- orthorhombic Ti4MoCN4 in Imm2, no. 44, uniaxial strain ∥ [010]: +0.75%: PBE cell length a 3.009 Å, lattice constant b 4.302 Å, lattice parameter c 15.20 Å, crystallographic density Dx 6.001 g cm⁻³, average nearest-neighbor distance ⟨dNN⟩ 2.125 Å, shortest Mo nearest-neighbour distance 2.151 Å
- tungsten(IV) telluride, two-dimensional (2D) nanosheet, -0.8% in-plane biaxial strain: PBE (remark: without LO-TO splitting) maximum zone-center phonon frequency (no LO-TO splitting) 242 1/cm
- GeTe in Pnma: LDA (remark: doubtful) E_form -0.09 eV/atom; vs experiment: GeTe (R3m): formation enthalpy = -49.6 kJ/mol (at 298 K)
- orthorhombic lanthanum indium oxide, uniaxial strain ∥ [010]: +0.75%: PBE calculated lowest direct bandgap 2.697 eV
- beta-trisilicon tetranitride in P63/m, no. 176: r2SCAN (remark: without LO-TO splitting) maximum zone-center phonon frequency (no LO-TO splitting) 1069 1/cm; vs experiment: highest zone-centre phonon = 1047 cm⁻¹ (Raman)
- tetragonal CsPbBr2Cl in P4/mmm, no. 123, under biaxial strain of +2% in the (110) plane, other dimensions fixed: GW (G0W0 from PBE) calculated Eg 2.53 eV; vs experiment: unstrained CsPbBr2Cl (alloy, Pnma): band gap = 2.59 eV
- B3 aluminum monophosphide, biaxial ε∥ = -1%, (001) plane: PBE volume 20.9 Å³ per atom
- Nb2VRe in P2/m, -1% uniaxial strain along [010]: PET-OMat-S (machine-learned potential) lowest zone-center optical phonon frequency (negative if imaginary) 147.9 1/cm
- orthorhombic niobium tungsten molybdenum sulfide (NbW2MoS8) in Pmm2, no. 25: LDA electronic DOS in a window of about ±0.4 eV centered on the Fermi energy 0.230 states/eV per atom
- rhombohedral NaLiTaNbO6 in R3, no. 146: MACE-MPA-0 (machine-learned potential) Hill shear modulus 56.49 GPa, isotropic Young's modulus in the Voigt–Reuss–Hill (VRH) scheme 142.2 GPa, c11 182.2 GPa, c12 49.22 GPa, c13 56.72 GPa, c33 195.1 GPa
- monoclinic Au2CuInSn4 intermetallic in P2/m, no. 10, ε = +2.25% along [100], all other strain components zero: r2SCAN electronic DOS in a window of about ±0.2 eV centered on the Fermi energy 0.412 states/eV per atom, elastic strain energy 3.320 meV atom⁻¹, uniaxial stress (+ tensile, − compressive) 2.120 GPa
- monoclinic MgCdZn2Si2O8 in C2, no. 5: PBEsol me* 0.34 m₀
- monoclinic tantalum vanadium oxide (Ta3VO8) in P2/m, no. 10, biaxial ε∥ = -1%, (001) plane: r2SCAN electronic DOS in a window of about ±0.4 eV centered on the Fermi energy 0.323 states/eV per atom, electron spin polarization in an energy window around EF 38.56 %, max. atomic spin moment ms 2.255 Bohr magnetons, mean in-plane stress σ∥ (positive = tensile) -2.134 GPa
- monoclinic Ge6SSe3Te2 in C2/m, no. 12: r2SCAN+rVV10 (remark: doubtful: so small a gap may close between the k-points) calculated Eg 0.06 eV
- SnGeIn4Te8, two-dimensional (2D) nanosheet: PET-OMAD-S (machine-learned potential) E_form -0.22 eV/atom
- rhombohedral scandium indium gallium oxide (Sc2InGaO6) in R3, no. 146, biaxial ε∥ = +1.5%, (0001) plane: HSE06 calculated Eg 4.72 eV
- rhombohedral BST 50/50 in R3m, no. 160, biaxial ε∥ = +1%, (0001) plane: PBEsol elastic strain energy 2.402 meV atom⁻¹, mean in-plane stress σ∥ (positive = tensile) 3.373 GPa
- orthorhombic SbTaO4 in Pmn21, no. 31: PBEsol Debye characteristic temperature from elastic data 356.8 K
- tetragonal Li2SrTaNbO7 in P4/mmm, no. 123: PBEsol E_form -2.84 eV/atom
- tetragonal Mn2FeNi intermetallic in P4/mmm, no. 123: SevenNet-0 (machine-learned potential) volume 11.8 Å³ per atom
- tetragonal Al2Cu intermetallic in I4/mmm, no. 139: r2SCAN+D3(BJ) electronic DOS in a window of about ±0.2 eV centered on the Fermi energy 0.350 states/eV per atom
- SrCaAsI in Pmm2, +0.5% biaxial strain in the (001) plane: LAK calculated lowest direct bandgap 1.488 eV
- cubic MnFe intermetallic in Pm-3m, no. 221: BLYP calculated Eg 0.00 eV
- rhombohedral cobalt nickel silicide (Co2Ni3Si10) in R-3m, no. 166: PET-OMat-S (machine-learned potential) c44 45.20 GPa, Hill-averaged Poisson ratio 0.353, longitudinal wave velocity of the polycrystalline aggregate 6.632 km/s, speed of sound (shear waves, polycrystal) 3.158 km/s, Debye characteristic temperature from elastic data 449.7 K
- trigonal In2BAs3 in P3m1, no. 156, biaxial ε∥ = +3%, (0001) plane: PBE cell length a 4.190 Å, lattice parameter c 10.02 Å, crystallographic density Dx 5.069 g cm⁻³, average nearest-neighbor distance ⟨dNN⟩ 2.415 Å, shortest In nearest-neighbour distance 2.627 Å, d_max from In to its first coordination shell 2.668 Å
- rhombohedral Zn2SSe in R-3m, no. 166: PBEsol E_form -0.48 eV/atom
- rock salt indium(II) telluride, at 0.5 GPa: r2SCAN electronic DOS in a window of about ±0.2 eV centered on the Fermi energy 0.473 states/eV per atom, average Fermi velocity 9.611 10⁵ m/s
- Mg2Zn3STe4 in Cm: PET-MAD-S 1.6 (machine-learned potential) E_form -0.86 eV/atom
- orthorhombic tungsten molybdenum carbide (WMo5C6) in Amm2, no. 38, uniaxial strain ∥ [001]: -1%: TPSS calculated Eg 0.00 eV
- monoclinic CoNiAl intermetallic in Cm, no. 8, biaxial ε∥ = +1%, (001) plane: PBE volume 11.8 Å³ per atom
- tetragonal In2AsSb in P-4m2, no. 115: PBE volume 32.7 Å³ per atom
- trigonal ZrMoCN in P3m1, no. 156: MACE-MPA-0 (machine-learned potential) volume 11.7 Å³ per atom